BaCu2As4 (I4/mmm) by r²SCAN => average volume per atom 22.6 Å3/atom
GdPt2Sn (P63/mmc) by r2SCAN+rVV10 => average volume per atom 20.2 Å3/atom [experimental value: volume 20.15 Å³/atom (diffraction)]
Pb2SI2 (P-4m2) by r2SCAN+rVV10 => average volume per atom 34.7 Å3/atom
H3B7O9 (R3) by PBE => average volume per atom 26.6 Å3/atom
ScPt4Al (P4/mmm) by r²SCAN => average volume per atom 15.3 Å3/atom
BSF (R3m) by rev-vdW-DF2 => average volume per atom 13.8 Å3/atom
Ba2Mn2SnSb3 (Immm) by r²SCAN => average volume per atom 31.2 Å3/atom
TlHgF3 (Cmcm) by HSE06 => average volume per atom 18.6 Å3/atom
NaLaS4 (P4/nbm) by r²SCAN => average volume per atom 22.7 Å3/atom
ErPtSb (F-43m) by PBE => average volume per atom 23.7 Å3/atom
CoMnSe2 (Pc) by r2SCAN+rVV10 => average volume per atom 22.0 Å3/atom
BaSrFe4O8 (P-31m) by PBE => average volume per atom 14.9 Å3/atom [experimental value: volume 14.88 Å³/atom (diffraction)]